Computed values

Q: What does r²SCAN give for B6 Li1 Sc1 Ti1 (P6mm)?
A: The B_0 is 149 GPa.

Q: What does GGA-PBEsol give for tetragonal beta-Bi₂O₃?
A: The B_0 is 29 GPa.
In the lab, it shows a bulk modulus of 38 GPa (powder, synchrotron X-ray diffraction in a diamond anvil cell).